Crystal  Symmetry  Theory  Result  measured
spinel CdCr2Se4  Fd-3m  LDA  formation energy -0.42 eV/atom  -
orthorhombic perovskite barium zirconium sulfide  -  BEEF-vdW  cell volume per atom 25.5 Å3/atom  -
Pt5Se4  P21/c  BLYP  lattice parameter along the a axis 6.795 Å; unit cell dimension b 4.797 Å; c lattice constant 11.585 Å; β angle 101.73 °  a = 6.584, b = 4.602, c = 11.1 Å (single crystal, X-ray diffraction, on the paper's own axes)
sphene (calcium titanium silicate)  No. 15  optB88-vdW  lattice parameter along the a axis 6.586 Å; unit cell dimension b 8.741 Å; c lattice constant 7.057 Å; β angle 113.75 °  -
Fe2GeO4 (iron orthogermanate)  No. 227  B3LYP  computed band gap 2.45 eV  optical gap 2.3 eV (spinel, single crystal, approximate, optical absorption edge)
tetragonal triuranium silicide  -  rev-vdW-DF2  lattice parameter along the a axis 5.980 Å; c lattice constant 8.520 Å  a = 6.033, c = 8.691 Å (tetragonal, X-ray diffraction)
NaBrO3 (sodium bromate)  No. 198  HSE06  computed band gap 6.57 eV  optical gap 4.85 eV (single crystal, fundamental absorption, indirect transitions, optical absorption)
Sr(NO3)2 (strontium nitrate)  No. 205  r2SCAN  bulk modulus B0 37 GPa  bulk modulus 33.7 GPa (at 293 K)